Computed values

* MAX-phase niobium gallium carbide, Mn-for-Nb substitution, 1 in 16: EV93 N(E) within ~0.4 eV of E_F 0.416 states/eV per atom, spin polarization around the Fermi energy 1.83 %, net spin magnetic moment per cell 2.163 Bohr magnetons, largest local magnetic moment (spin contribution) 2.386 Bohr magnetons
* V5S8 (pentavanadium octasulfide) (C2/m): BLYP N(E) within ~0.4 eV of E_F 0.778 states/eV per atom, spin polarization around the Fermi energy 15.20 %, largest local magnetic moment (spin contribution) 1.448 Bohr magnetons; vs measured: ordered moment = 1.5 μB (for V, neutron diffraction)
* Cu3GeLa2 (Fmmm), neutral Cu vacancy (site 2 of 2), 36-atom cell: r2SCAN+SOC N(E) within ~0.4 eV of E_F 0.629 states/eV per atom
* C8Hf3NbTa4 (Cm): PBEsol N(E) within ~0.4 eV of E_F 0.281 states/eV per atom
* Mo2NbSSe5, neutral antisite Nb on the Mo sublattice (next to 6 Se) in a sheet, 27-atom cell: HSE12 N(E) within ~0.4 eV of E_F 0.149 states/eV per atom
* IMo3S3 (R-3), Br-for-I substitution, 1 in 4: PBEsol N(E) within ~0.4 eV of E_F 0.472 states/eV per atom
* hcp iron, Ru on a lattice site, 1 in 36: r²SCAN N(E) within ~0.4 eV of E_F 1.089 states/eV per atom, spin polarization around the Fermi energy -56.59 %, largest local magnetic moment (spin contribution) 2.652 Bohr magnetons
* PdRh2S4 (I41/amd): HSE06 N(E) within ~0.4 eV of E_F 0.455 states/eV per atom